Calculated properties

At the r²SCAN level, SnTi6BSb (P-6, hexagonal) (spin-restricted) shows a theoretical electronic band gap of 0.00 eV.

At the r²SCAN level, high-temperature Ir2LaSi2 shows a magnetization M of 0.00 Bohr magnetons per atom.

At the r2SCAN+rVV10 level, TlWF6 (R-3) shows a magnetization M of 0.12 Bohr magnetons per atom.

According to HSE, La4CsSb3Se2 (R3m, rhombohedral) has a formation energy per atom of -1.70 eV/atom.

According to r²SCAN, Sr3SnSe4 (Pmn21) has a magnetization M of 0.00 Bohr magnetons per atom.

According to r2SCAN+D4, W2TeSeS2 (Pmn21, orthorhombic) has a formation energy per atom of -0.60 eV/atom.

At the r2SCAN+rVV10 level, CoSCl (R3m, rhombohedral) shows a magnetization M of 0.00 Bohr magnetons per atom.

At the r²SCAN level, Na6Si2O7 (P1, triclinic) (spin-restricted) shows a crystallographic density Dx of 2.65 g/cm³ and an E_coh per atom of 4.73 eV/atom.

According to LDA against the same mixture, NaCaC9 (P-3m1) (compare: mixture) has a LDA decomposition energy (compound minus competing-phase mixture) of -33 meV per atom.

At the r2SCAN+U level, FeLiNa4F8 (Cmmm, orthorhombic) (remark: the magnetic order is undecided) shows a largest local moment of 4.08 μ_B, a μ_0M_s of 0.31 T and an energy by which FM order is favored over the best competing order of 0.0 meV per magnetic atom.

At the r²SCAN level, Zr3Ru3As2P (P-62m) shows a theoretical electronic band gap of 0.00 eV.

At the r2SCAN+rVV10 level, LuBiCl6 (Amm2) shows a crystallographic density Dx of 5.18 g/cm³ and an E_coh per atom of 3.78 eV/atom.

According to r2SCAN with spin-orbit coupling in second variation, Ba5Mn2Te2F10 (R-3m) has an orbital contribution μL to the moment of the most magnetic atom in r²SCAN of 0.030 μ_B.

According to GGA-PBEsol, Y2Te3 (R-3m, rhombohedral) (compare: structure) has a PBEsol equilibrium volume of 33.22 Å3/atom and a PBEsol formation enthalpy ΔHf at 0 K of -1.357 eV/atom.

At the r2SCAN+rVV10 level, Ti3RhTe5 (R3m, rhombohedral) shows a crystallographic density Dx of 6.85 g/cm³, a signed distance to the hull of all other phases (positive above) of 126 meV per atom, an E_coh per atom of 4.37 eV/atom and a density of states at the Fermi level of 0.51 per eV per atom.

According to HSE, KSiB6P (R3m) has a theoretical electronic band gap of 3.70 eV.

At the r²SCAN level, Sr2Ta2O7 (Cmcm) shows a magnetization M of 0.00 Bohr magnetons per atom.

At the r2SCAN+U level, V2Nb2Sr3O12 (Amm2, orthorhombic) shows a crystallographic density Dx of 5.19 g/cm³.

According to PBEsol+DMFT at 600 K, paramagnetic, MnSiF6 (P63/m) (double counting: following, kelvin: 600) has a charge gap of the paramagnetic DMFT solution of 8.1 eV, a largest long-lived local moment along one axis in paramagnetic DMFT of 4.9 μ_B and a largest equal-time local moment along one axis in DMFT of 4.94 μ_B.

At the GGA-PBE level, BeK2H4 (P-3m1, trigonal) shows a crystallographic density Dx of 1.34 g/cm³, a signed distance to the hull of all other phases (positive above) of 36 meV per atom and an E_coh per atom of 2.34 eV/atom.

At the r²SCAN level, Pt2FeLi (P4/mmm, tetragonal) shows a crystallographic density Dx of 13.94 g/cm³, a signed distance to the hull of all other phases (positive above) of 72 meV per atom, an E_coh per atom of 4.84 eV/atom and a density of states at the Fermi level of 0.39 per eV per atom.

According to HSE, BeMgF4 (P6222, hexagonal) has a theoretical smallest direct gap of 9.35 eV.

At the r²SCAN level, Mo2KBr5F2 (C2, monoclinic) shows a largest local moment of 1.66 μ_B, a μ_0M_s of 0.00 T and an energy by which FM order is favored over the best competing order of -78 meV per magnetic atom.

At the r²SCAN level, Fe4O5 (Cmcm) shows a magnetization M of 0.00 Bohr magnetons per atom.

At the r2SCAN+D4 level, N2TeS2Cl2 (C2/c, monoclinic) shows a magnetization M of 0.00 Bohr magnetons per atom.

At the r²SCAN level, CoO2 (Pnma, orthorhombic) shows a volume per atom of 9.2 Å3/atom. Experiment gives CoO2 (Cm) a volume of 10.12 Å³/atom (diffraction).

At the r²SCAN level, Sc2BaOF6 (P4/mbm, tetragonal) shows a K0 of 93 GPa.

At the r2SCAN+rVV10 level, 1H-AlCaSi (P-6m2, hexagonal) shows a magnetization M of 0.00 Bohr magnetons per atom.

At the r2SCAN+U level, LiFeSO4F2 (P-1, triclinic) shows a theoretical electronic band gap of 2.69 eV.

According to r2SCAN+rVV10, Ba3BN3 (P4/mmm, tetragonal) has a magnetization M of 0.00 Bohr magnetons per atom.

According to G0W0@r2SCAN (with r2SCAN's spin-orbit coupling added), LuTeBr (Pmmn, orthorhombic) has a smallest direct bandgap in single-shot GW (G₀W₀) with spin–orbit effects of 2.56 eV and a theoretical G₀W₀+SOC gap difference Eg(direct) − Eg(fundamental) of 0.14 eV.

According to r2SCAN+rVV10, FeOHF (P-3m1, trigonal) has a crystallographic density Dx of 3.66 g/cm³, a signed distance to the hull of all other phases (positive above) of 99 meV per atom, an E_coh per atom of 4.32 eV/atom and a density of states at the Fermi level of 0.26 per eV per atom.